Computed values

According to r²SCAN, AgIn in R-3m has a density of states within about 0.2 eV of the Fermi energy of 0.353 states/eV per atom, a mean carrier speed at the Fermi energy of 12.06 10⁵ m/s and an energy relative to the P4mm phase of -3.48 meV per atom. At the GGA-PBEsol level, monoclinic Co-Ni-Ag-Al compound Co2Ni2AgAl5 in P2/m (at p = 6 GPa) shows a density of states within about 0.2 eV of the Fermi energy of 0.497 states/eV per atom. According to HSE, orthorhombic AlB3N3P in Amm2 has a density of states within about 0.2 eV of the Fermi energy of 0.101 states/eV per atom. According to LDA+SOC, L21 AlCo2Nb (under uniaxial strain of -0.5% in the [001] direction) has a density of states within about 0.2 eV of the Fermi energy of 0.759 states/eV per atom, a largest local magnetic moment (spin contribution) of 0.824 Bohr magnetons and a maximum absolute local orbital moment of 0.031 Bohr magnetons. In experiments on unstrained AlCo2Nb (Fm-3m), the ordered moment is 0.67 μB (for Co).